1. MoWTaTi (space group Cmm2, no. 35): SevenNet-l3i5 (machine-learned potential) volume per atom 16.5 Å³/atom
2. ordered Hf0.5Zr0.5Ge2SiO8 (space group C2/m, no. 12): SevenNet-l3i5 (machine-learned potential) volume per atom 10.0 Å³/atom
3. α-LiAlO2 (space group R-3m): r2SCAN+D3(BJ)-ATM volume per atom 7.9 Å³/atom [expt.: LiAlO2 (P41212): volume = 10.43 Å³/atom (345 K, diffraction)]
4. MoNbGe2Si2 (space group P1, no. 1): PBE volume per atom 15.1 Å³/atom
5. LiZnPTe4 (space group I-4): PET-OMAD-S (machine-learned potential) volume per atom 30.5 Å³/atom
6. AlGaO3 (space group Pmn2_1, no. 31): MACE-MPA-0 (machine-learned potential) volume per atom 14.9 Å³/atom
7. Ni3Pd2 (space group C2/m, no. 12): SevenNet-l3i5 (machine-learned potential) volume per atom 12.8 Å³/atom
8. PdPtSi (space group Amm2, no. 38): PBEsol volume per atom 14.1 Å³/atom
9. Te5Se (space group C2, no. 5): LDA volume per atom 29.9 Å³/atom
10. 2H-CuInO2 (space group P63/mmc): PBEsol volume per atom 13.7 Å³/atom [expt.: CuInO2 (R-3m): volume = 13.60 Å³/atom (diffraction)]
11. ordered In0.2Ga0.8P0.6As0.4 (space group Cm, no. 8): PET-OMAD-S (machine-learned potential) volume per atom 22.1 Å³/atom
12. magnesium metasilicate (MgSiO3) (space group C2/m, no. 12): rigid-ion Morse (force field) volume per atom 10.2 Å³/atom [expt.: MgSiO3 (Pbca): volume = 10.41 Å³/atom (diffraction)]